{"formula": "Cs2Ag2F5", "sg": "Imma", "xc": "Meep, on r2SCAN+rVV10", "ER of the wire-grid polarizer (WGP) at 193 nm [dB]": 5.1, "wire-grid transmission for the passed polarisation at 193 nm [%]": 62}
{"formula": "ordered Mg0.5Cd0.25Zn0.25Se", "sg": "I-42m", "xc": "AMSET without the carriers' screening of phonons (r2SCAN's bands fitted to HSE06's, with spin-orbit coupling)", "fraction of electron scattering due to polar phonons in the pure crystal at 900 K [%]": 96, "AMSET peak σS² along the most favourable axis divided by σS² along the least favourable axis at equal n-type doping and 900 K": 1.1, "AMSET power factor at 900 K and optimal electron doping along the most favourable axis [μW/(cm K²)]": 4.3, "σ (AMSET, ne = 10¹⁹ cm⁻³, T = 900 K) [S/cm]": 70, "electron drift mobility μ computed using AMSET at a carrier density of 10¹⁹ cm⁻³ and 900 K [cm²/(V s)]": 44}
{"formula": "rock-salt SnSe", "sg": "Fm-3m", "xc": "r2SCAN+rVV10", "atomic volume [Å^3/atom]": 26.8, "experimental value": "volume 27.27 Å³/atom (diffraction)"}
{"formula": "Mg3VO4", "sg": "P2/c", "case": "(10-1) facet", "xc": "r2SCAN+U", "E_surf [J m-2]": 1.19}
{"formula": "Mg2BN2Br", "sg": "C2/c", "xc": "r2SCAN", "lattice contribution to the thermal conductivity at 300 K, maximized over direction (Boltzmann equation, r2SCAN functional) [W/(m·K)]": 4.79}
{"formula": "ScInF6", "sg": "R-3", "xc": "r2SCAN+rVV10", "density ρ [g/cm³]": 4.07, "formation energy with respect to competing phases [meV atom⁻¹]": 5, "atomization energy per atom [eV per atom]": 5.05}
{"formula": "Sr2P2Se6", "sg": "P2_1/c", "xc": "r2SCAN", "density ρ [g/cm³]": 4.31, "formation energy with respect to competing phases [meV atom⁻¹]": -146, "atomization energy per atom [eV per atom]": 3.69}
{"formula": "NaGeN", "sg": "P6_3mc", "xc": "r2SCAN+rVV10", "bulk modulus B0 [GPa]": 83}
{"formula": "CdAlSbTe", "sg": "R3m", "xc": "r2SCANh", "magnetization M [μB per atom]": 0.00}
{"formula": "Zn3InAlO6", "sg": "R3m", "xc": "HSE06", "computed minimum direct band gap [eV]": 3.11, "density ρ [g/cm³]": 5.71, "formation energy with respect to competing phases [meV atom⁻¹]": 34}
{"formula": "sphalerite (ZnS)", "xc": "r2SCAN", "ε_inf": 5.43, "min. optical phonon freq. (Γ point) [1/cm]": 273, "highest phonon frequency at Γ with the non-analytical term correction [1/cm]": 342, "experimental value": "electronic permittivity 5.13"}
{"formula": "LiTi4O8", "sg": "F-43m", "xc": "r2SCAN", "elastic shear modulus [GPa]": 76, "modulus of elasticity [GPa]": 192}
{"formula": "LiSbO3", "sg": "R-3", "xc": "Boltzmann equation in r2SCAN", "Wigner coherence term as a fraction of the total lattice thermal conductivity at 300 K (r2SCAN, Boltzmann transport) [%]": 5.12, "r2SCAN anisotropy ratio (max/min) of the lattice thermal conductivity κL at 300 K": 3.62, "smallest principal value of the lattice thermal conductivity tensor at 300 K calculated with the r²SCAN functional [W/(m·K)]": 3.43, "mean relative phonon linewidth at 300 K (r2SCAN) [%]": 2.8, "isotropic average of the lattice thermal conductivity tensor at 300 K (Boltzmann transport, r2SCAN meta-GGA) [W/(m·K)]": 9.43}
{"formula": "Na4NiSb2O8", "sg": "P21/c", "xc": "r2SCAN+U", "density ρ [g/cm³]": 3.64, "formation energy with respect to competing phases [meV atom⁻¹]": 202}
{"formula": "Sc2OsIr", "sg": "Fm-3m", "xc": "r2SCAN", "elastic shear modulus [GPa]": 86, "modulus of elasticity [GPa]": 222}
{"formula": "La2Al2Ge3", "sg": "C2/m", "xc": "r2SCAN", "bulk modulus B0 [GPa]": 71}